{"formula": "Cd2MgS3", "sg": "P-3m1", "case": "(0001)-plane biaxial strain: -1.5%, cell clamped out of plane", "xc": "r2SCANh", "calculated smallest direct gap [eV]": 2.630}
{"formula": "Bi2PdCaO6", "sg": "R3", "xc": "r2SCAN", "calculated smallest direct gap [eV]": 1.540}
{"formula": "AlAgMg2Se4", "sg": "I-42m", "case": "(001)-plane biaxial strain: +2.4%, cell clamped out of plane", "xc": "HISS", "calculated smallest direct gap [eV]": 3.224, "energy relative to the unstrained cell [meV/atom]": 10.21, "mean in-plane stress, positive in tension [GPa]": 2.550}
{"formula": "NSe2O", "sg": "P-1", "xc": "rVV10", "calculated smallest direct gap [eV]": 1.124}
{"formula": "SnO2", "sg": "P-3m1", "xc": "HSE06+D3(BJ)", "calculated smallest direct gap [eV]": 3.862, "experimental value": "SnO2 (P42/mnm): band gap 3.5 eV (n-type electrode)"}
{"formula": "KCsSe", "sg": "P42/mmc", "xc": "HSE06", "calculated smallest direct gap [eV]": 2.615}
{"formula": "PbZn3Se2Te2", "sg": "Pm", "xc": "r2SCAN", "calculated smallest direct gap [eV]": 1.855}
{"formula": "ordered MgSe0.25Te0.75", "sg": "I-42m", "case": "biaxial ε∥ = -1.6%, (001) plane", "xc": "DD-RSH-CAM+SOC", "calculated smallest direct gap [eV]": 3.425}
{"formula": "zinc-blende MgSe", "sg": "F-43m", "case": "+2.4% biaxial strain in the (111) plane, other dimensions held", "xc": "DD-RSH-CAM", "calculated smallest direct gap [eV]": 3.958, "experimental value": "unstrained MgSe (zinc blende, F-43m): band gap 4.05 eV (300 K)"}
{"formula": "InBN2", "sg": "P-4m2", "case": "at 4.5 GPa", "xc": "GW (G₀W₀@PBEsol)", "calculated smallest direct gap [eV]": 1.655}
{"formula": "In5AuS4Se4", "sg": "P-42m", "case": "using the AgIn5S4Se4 cell parameters", "xc": "r2SCAN", "calculated smallest direct gap [eV]": 0.584}
{"formula": "c-BN", "case": "biaxial ε∥ = +1%, (111) plane", "xc": "DD-RSH-CAM", "calculated smallest direct gap [eV]": 11.58, "experimental value": "BN (hexagonal (layered), P63/mmc): smallest direct gap 6.42 eV (film, 300 K, photocurrent excitation spectroscopy)"}
{"formula": "PbZn3SSe3", "sg": "P3m1", "xc": "vdW-DF2", "calculated smallest direct gap [eV]": 1.193}
{"formula": "cubic CaSiO3 perovskite", "sg": "Pm-3m", "xc": "LDA", "calculated smallest direct gap [eV]": 5.415}
{"formula": "Li3NbO4", "sg": "I4/mmm", "case": "at 6 GPa", "xc": "HISS+SOC", "calculated smallest direct gap [eV]": 3.460}
{"formula": "ordered Mg0.5Cd0.5Te0.5S0.5", "sg": "Pm", "case": "strained +1.8% in shear between [001] and [010]", "xc": "B1WC", "calculated smallest direct gap [eV]": 1.999, "energy relative to the unstrained cell [meV/atom]": 0.339, "shear stress [GPa]": 0.216}
{"formula": "ordered Sc0.25Ga0.25Al0.5N", "sg": "Cmmm", "case": "(100)-plane biaxial strain: +2%, cell clamped out of plane", "xc": "B3PW91", "calculated smallest direct gap [eV]": 3.899}
{"formula": "CdBeGe2As4", "sg": "I-4", "case": "uniaxial strain ε = -1% along [001]", "xc": "HSE06", "calculated smallest direct gap [eV]": 1.155, "energy relative to the unstrained cell [meV/atom]": 0.559, "uniaxial stress, positive in tension [GPa]": -0.791}
{"formula": "SrGe2Br6", "sg": "C2/m", "xc": "evGW0@r2SCAN", "calculated smallest direct gap [eV]": 4.202}
{"formula": "c-Zr3N4", "sg": "I-43d", "xc": "HSE06", "calculated smallest direct gap [eV]": 1.556, "experimental value": "band gap 1.6 eV (cubic Th3P4 type, direct; spectroscopy combined with theory, soft X-ray spectroscopy)"}
{"formula": "Zn3V2O8", "sg": "P-1", "xc": "HSE06", "calculated smallest direct gap [eV]": 4.476, "experimental value": "Zn3V2O8 (Cmce): band gap 2.96 eV (powder, UV-vis absorption edge with integrating sphere)"}
{"formula": "Y4S2TeSeH4", "sg": "C2/m", "xc": "optB88-vdW", "calculated smallest direct gap [eV]": 1.961}
{"formula": "TlBi2O4F", "sg": "C2/m", "xc": "B1WC", "calculated smallest direct gap [eV]": 2.734}
{"formula": "ZrZnO3", "sg": "R-3", "case": "using the ZnTiO3 cell parameters", "xc": "r2SCAN+rVV10", "calculated smallest direct gap [eV]": 4.321}